Computed values

| compound | space group | case | theory | remark | result | measured |
|---|---|---|---|---|---|---|
| simple hexagonal Ge | - | - | rSCAN | - | V/N 19 Å3/atom | Ge (Fd-3m): volume 22.64 Å³/atom (298 K, diffraction) |
| RbCrTe2O8 | No. 147 | - | LDA+U | - | largest atomic spin magnetic moment 2.799 μB | - |
| Ga6AlN2As5 | No. 8 | -2.4% [010] uniaxial strain | DFT-HSE06 | - | lattice parameter a 12.45 Å; lattice parameter b 3.708 Å; lattice parameter c 11.37 Å; density ρ 5.393 g/cm³; average nearest-neighbour interatomic distance 2.215 Å; shortest Ga nearest-neighbour distance 2.014 Å | - |
| Ta2WVTe8 | No. 156 | -0.8% (0001) biaxial strain | DFT-HSE06 | doubtful: the k-mesh, or the interpolation on it, may be too coarse | magnetization M 0.2 Bohr magnetons per atom | - |
| PbPd6Bi | Amm2 | - | DFT-r2SCAN | - | V/N 17 Å3/atom | - |
| ordered Ge0.25Si0.75 | No. 115 | - | RPA@r2SCAN | - | heat of formation 0.0 eV per atom | - |
| NiPtAl2 | No. 123 | strained +4.5% in shear between [100] and [001] | PBEsol+DMFT | - | maximum long-time d-shell magnetic moment in the paramagnetic phase 0.063 μB; max. d-shell μ_inst 0.946 μB; mass enhancement m*/m 1.129 | - |
| CuAu3Ag2In4Sn2 | No. 42 | - | HISS | doubtful | N(E) within ~0.4 eV of EF 0.341 states/eV per atom | - |
| 3R-ScCuO2 | - | +4.5% (0001) biaxial strain | DFT-r2SCAN | doubtful | mh* (harmonic average over directions) 2.034 m_0 | - |
| Ne | No. 229 | +2% (001) biaxial strain | HSE06+D3 | doubtful: two programs disagree under rVV10 | density ρ 1.853 g/cm³; average nearest-neighbour interatomic distance 2.866 Å; shortest Ne nearest-neighbour distance 2.866 Å; maximum first-shell Ne–neighbour separation r_max 2.866 Å; perpendicular strain ε⊥ along the (001) normal -4.134 % | unstrained Ne (fcc, Fm-3m): density 1.444 g/cm³ |
| BiVF6 | Fm-3m | - | r2SCAN+SOC | - | largest atomic spin magnetic moment 1.877 μB; maximum magnitude of the site-projected orbital moment 0.172 μB | - |
| CdScSbS | No. 160 | - | MACE-MPA-0 (machine-learned potential) | without LO-TO splitting | highest phonon wavenumber at q = 0 (without LO–TO splitting) 314 1/cm | - |